With DFT (LDA), we obtain for FHOZn [R3m] (starting from the R3m structure) a mean atomic volume of 10 Å^3/atom. Experiment gives FHOZn (Pnma) a volume of 9.38 Å³/atom (diffraction). With PET-MAD-S 1.6+D3(BJ) (machine-learned potential), we obtain for Be4Te3Se [Amm2] (+3% biaxial strain in the (010) plane, other dimensions held) (remark: without LO-TO splitting) a top zone-centre optical mode of 490 1/cm. With optB88-vdW, we obtain for ScAg2In4 [P4/mmm] a ΔEf of -0.2 eV per atom. With r2SCAN+SOC, we obtain for Ti5WGa2 [I4/mmm] (remark: doubtful: the average over energy may be far from the value at the Fermi level itself, and can even change the other way) a density of states within about 0.2 eV of the Fermi energy of 1.119 states/eV per atom. Calculations on MgCuZnCdSe4 [I-4] with DFT-HSE06 yield a calculated electronic band gap of 0.0 eV. With SevenNet-l3i5 (machine-learned potential), we obtain for MnPdTiZr [P4mm] a mean atomic volume of 16 Å^3/atom. With GFN1-xTB (tight binding), we obtain for Al3GaP3Sb [Cm] ([010] axis strained uniaxially by -3%) (remark: without LO-TO splitting) a top zone-centre optical mode of 410 1/cm. Calculations on F4FrK3 [Cmmm] with PET-MAD-S 1.6 (machine-learned potential) (remark: without LO-TO splitting) yield a top zone-centre optical mode of 270 1/cm. Calculations on At2Cs2KNaO [Immm] with DFT-PBEsol (remark: doubtful: the cell and its end members may not have kept one structure) yield an energy of mixing ΔE_mix (reference states: Cs2Na2OAt2 and Cs2K2OAt2, both in space group I4/mmm) of -1.602 meV atom⁻¹. Calculations on Hf3Sc2Zn [P4/mmm] with DFT-HSE06 yield a compression modulus of 87 GPa. With DFT-PBEsol, we obtain for MoNi2Ru [Pmm2] a room-temperature resistivity of 24 micro-ohm cm. Calculations on SeSiY2 [I41/amd] with DFT-r2SCAN yield a density of states within about 0.2 eV of the Fermi energy of 0.142 states/eV per atom. With HISS, we obtain for As3Ge2HgMgP [P1] a calculated electronic band gap of 1.4 eV. With HSE06+BSE, we obtain for C2MgO6Sr [R-3] (under biaxial strain of -1% in the (0001) plane) an EB of the lowest-lying direct exciton of 3.170 eV, an energy of the lowest optically active exciton of 6.429 eV and a 589 nm refractive index with excitonic contributions included of 1.704. Calculations on GeO8Y4 [C2/m] with r2SCAN+rVV10 yield a ΔEf of -3.3 eV per atom. With DFT-r2SCAN, we obtain for Pd3In2S2 [R-3m] a room-temperature resistivity of 62 micro-ohm cm. Calculations on KMg4Sb3 [P4/mmm] with AM05 yield a lowest zone-centre optic mode frequency (negative when imaginary) of 46.83 1/cm. With DFT-r2SCAN, we obtain for Co5Cu4La2Ni [Cmmm] (remark: doubtful: the average over energy may be far from the value at the Fermi level itself, and can even change the other way) a density of states within about 0.4 eV of the Fermi energy of 0.566 states/eV per atom. With DFT-r2SCAN, we obtain for AlCSc2 [P63/mmc] a ΔEf of -0.6 eV per atom. With DFT-r2SCAN, we obtain for InO6Sr2Ta [Fm-3m] (in the unit cell of Sr2FeTaO6) (remark: without LO-TO splitting) a top zone-centre optical mode of 984 1/cm. Calculations on Mo5NbTi2 [I4/mmm] with MS-PBEl yield a density of states within about 0.2 eV of the Fermi energy of 1.050 states/eV per atom. With BLYP, we obtain for Cd2MgS5Zn2 [Imm2] a CBM effective mass of 0.16 m_0. Calculations on CdPb2S3 [Immm] (under biaxial strain of +1.5% in the (001) plane) with DFT-r2SCAN yield a lowest zone-centre optic mode frequency (negative when imaginary) of -64.74 1/cm, a ⟨ε∞⟩ of 11.41 and a directionally averaged long-wavelength refractive index of 3.378. Calculations on AlIn3N5Sc [R3m] ([1-100] axis strained uniaxially by +1%) with DD-RSH-CAM yield a calculated smallest direct gap of 1.615 eV. With DFT-r2SCAN, we obtain for BiCd4 [P-3m1] (in the unit cell of In4Bi) a mean NN distance of 3.231 angstrom and a Cd-site bond length averaged over the 12 nearest neighbours of 3.374 angstrom. Calculations on Ba2O6PdTi [Fm-3m] with DFT-r2SCAN (remark: without LO-TO splitting) yield a top zone-centre optical mode of 719 1/cm. Calculations on Ag2Ga2S3Te [C2] (under biaxial strain of -0.75% in the (010) plane) with DFT-HSE06 yield a calculated smallest direct gap of 1.909 eV, a strain energy per atom of 0.577 meV atom⁻¹ and an average in-plane stress (σxx + σyy)/2 (tensile > 0) of -0.528 GPa. Calculations on Ag2BaS2SeSr [Cm] (at 2 GPa) with DFT-PBEsol (remark: doubtful) yield a static εr of 13. Calculations on Ge3SiTi2 [Amm2] with PET-MAD-S 1.6 (machine-learned potential) yield a mean atomic volume of 15 Å^3/atom. With DFT (LDA), we obtain for BrCa2Sb [R-3m] (remark: doubtful: it includes the strain energy of another functional's geometry) a ΔEf of -1.5 eV per atom. Calculations on BrHIRb [Pm] with DFT-r2SCAN yield a density ρ of 2.876 g/cm³, a mean NN distance of 2.216 angstrom, a cell parameter a of 5.199 angstrom, a b of 4.915 angstrom, a lattice constant c of 6.768 angstrom and a β (conventional cell) of 101.7 deg. Calculations on AuF5Rb2 [P4/mmm] with MGGAC yield a calculated smallest direct gap of 1.029 eV.